{"compound": "ScVSi2", "space_group": "Pmn21", "method": "optB88-vdW", "theoretical band gap [eV]": 0.00}
{"compound": "BiSb3S3Te3", "space_group": "Cm", "system": "2D form, 2 layers", "method": "LDA", "remark": "doubtful", "VBM depth below vacuum [eV]": 5.93}
{"compound": "NbZrO4", "space_group": "P-4m2", "system": "Zr_Nb^0, 24-atom cell", "method": "PBE", "electronic DOS in a window of about ±0.4 eV centered on the Fermi energy [states/eV per atom]": 0.424}
{"compound": "tantalum digermanide", "space_group": "P3212", "system": "V_Ge^0, 27-atom cell, Ta-rich", "method": "r²SCAN", "formation energy [eV]": 0.78}
{"compound": "VMoS4", "space_group": "P-6m2", "method": "r²SCAN+D3(BJ)", "electronic DOS in a window of about ±0.4 eV centered on the Fermi energy [states/eV per atom]": 0.157, "spin polarization near the Fermi level [%]": -36.11, "highest spin moment of any atom [Bohr magnetons]": 0.845}
{"compound": "ordered Ga0.4Al0.6As0.6Sb0.4", "space_group": "Cm", "method": "PBE", "minimum interatomic distance [angstrom]": 2.480}
{"compound": "PtCo2Fe", "space_group": "Pmmm", "method": "PBEsol", "E_f [eV per atom]": -0.03}
{"compound": "orthorhombic barium fluoride(010) surface", "space_group": "Pnma", "system": "8.2 Å film", "method": "HSE06@PBE", "E_vac − E_CBM [eV]": 0.86}
{"compound": "ordered LiTa0.5Nb0.5O3", "space_group": "R3", "system": "V_O^0 (site 1 of 2), 40-atom cell", "method": "PBEsol", "average outward displacement of the defect's nearest neighbors [angstrom]": 0.053, "displacement d_max of the most displaced host atom [angstrom]": 0.129}
{"compound": "L11 CuPt(11-20) surface", "system": "6.8 Å film", "method": "MEAM (force field)", "E_surf [J/m^2]": 1.94}
{"compound": "Al3Co(110) surface", "space_group": "P4/mmm", "system": "3.9 Å film", "method": "LDA", "remark": "doubtful", "electronic DOS in a window of about ±0.2 eV centered on the Fermi energy [states/eV per atom]": 0.998}
{"compound": "ordered Hf0.25Zr0.75Se1.75S0.25", "space_group": "C2", "method": "r²SCAN", "mass density [g/cm³]": 5.432, "mean nearest-neighbor separation [angstrom]": 2.607, "a-axis lattice constant [angstrom]": 7.398, "lattice parameter b [angstrom]": 11.56, "lattice parameter c [angstrom]": 7.418, "angle β between the conventional lattice vectors a and c [°]": 90.76}
{"compound": "zircon (ZrSiO4)", "system": "(110)-oriented surface, 4.7 Å film", "method": "HSE06@PBE", "E_vac − E_CBM [eV]": 3.10}
{"compound": "CoFeO4", "system": "2D form", "method": "LDA", "a-axis lattice constant [angstrom]": 2.752, "lattice parameter b [angstrom]": 4.768, "thickness excluding van der Waals radii [angstrom]": 1.885}
{"compound": "CuW", "space_group": "P4/mmm", "method": "PBE", "electronic DOS in a window of about ±0.4 eV centered on the Fermi energy [states/eV per atom]": 0.716}
{"compound": "ordered In0.125Ga0.875As", "space_group": "P1", "system": "V_Ga^0 (site 6 of 7), 32-atom cell, from the pure elements", "method": "PBEsol+D3", "remark": "doubtful: it includes the strain energy of another functional's geometry", "formation energy [eV]": 2.99}
{"compound": "CoRuSi2(100) surface", "space_group": "P21", "system": "4.6 Å film", "method": "PBE", "net magnetization [μB/atom]": 0.08}
{"compound": "CuNiCo(100) surface", "space_group": "Imm2", "system": "3.7 Å film", "method": "PBEsol", "mean nearest-neighbor separation [angstrom]": 2.334, "vertical distance between the film's topmost and bottommost nuclei [angstrom]": 2.471, "minimum interatomic distance [angstrom]": 2.145}
{"compound": "IrGe", "system": "slab cut parallel to the (001) plane, about 9 Å thick, with Pb for the outermost Ge", "method": "PBEsol", "electronic DOS in a window of about ±0.2 eV centered on the Fermi energy [states/eV per atom]": 0.585}
{"compound": "Pd2SeO", "space_group": "Fmmm", "method": "r²SCAN", "theoretical band gap [eV]": 0.00}
{"compound": "alpha-GeSe", "space_group": "Pnma", "system": "sheet, 2 layers", "method": "rev-vdW-DF2", "E_vac − E_CBM [eV]": 3.70, "expt.": "GeSe (Pnma): electron affinity = 4.27 eV (ionisation energy less the band gap)"}
{"compound": "beta-silicon nitride(0001) surface", "system": "4.4 Å film", "method": "PBE", "E_surf [J/m^2]": 2.81, "expt.": "Si3N4 (phase not stated): mean surface energy = 1.8 J/m² (clean powder surface)"}
{"compound": "Ga3AsSb2", "space_group": "P3m1", "system": "neutral As vacancy, under +3% of biaxial strain in the (0001) plane ({111} on the underlying cubic axes), 24-atom cell", "method": "LDA", "average outward displacement of the defect's nearest neighbors [angstrom]": -0.145, "displacement d_max of the most displaced host atom [angstrom]": 0.824}
{"compound": "ordered Hf0.6Ti0.4N(100) surface", "space_group": "C2/m", "system": "18.2 Å film", "method": "r²SCAN", "electronic DOS in a window of about ±0.2 eV centered on the Fermi energy [states/eV per atom]": 0.404}
{"compound": "Co2YB2", "space_group": "I4/mmm", "system": "Mn_Co, 1 in 10", "method": "PBE", "electronic DOS in a window of about ±0.4 eV centered on the Fermi energy [states/eV per atom]": 0.444}
{"compound": "Rb3Au3Sb2", "space_group": "R-3m", "system": "Pb substituting for Au, 1 in 12", "method": "PBEsol", "theoretical E_LUMO − E_HOMO [eV]": 0.000}
{"compound": "Zr2CN", "space_group": "C2/m", "method": "PET-OMat-S (machine-learned potential)", "E_f [eV per atom]": -1.42}
{"compound": "NbZrPbSrO6", "space_group": "P2/m", "method": "revTPSS", "remark": "doubtful: it includes the strain energy of another functional's geometry", "E_f [eV per atom]": -2.60}
{"compound": "indium nitride(11-20) surface", "system": "3.5 Å film", "method": "PBEsol", "VBM depth below vacuum [eV]": 5.54}
{"compound": "SbGaSe2Te", "space_group": "R3m", "system": "2D form, 1 layer", "method": "SevenNet-0 (machine-learned potential)", "remark": "doubtful: it includes the strain energy of another functional's geometry", "E_f [eV per atom]": -0.30}
{"compound": "alpha-molybdenum trioxide", "system": "2D form, 2 layers", "method": "LDA", "VBM depth below vacuum [eV]": 8.68, "expt.": "MoO3 (Pnma): ionisation energy = 9.5 eV"}
{"compound": "Heusler Pd2LiGe", "space_group": "Fm-3m", "system": "Li_Pd^0, 32-atom cell", "method": "PBEsol", "remark": "doubtful: the average over energy may be far from the value at the Fermi level itself, and can even change the other way", "electronic DOS in a window of about ±0.4 eV centered on the Fermi energy [states/eV per atom]": 0.399}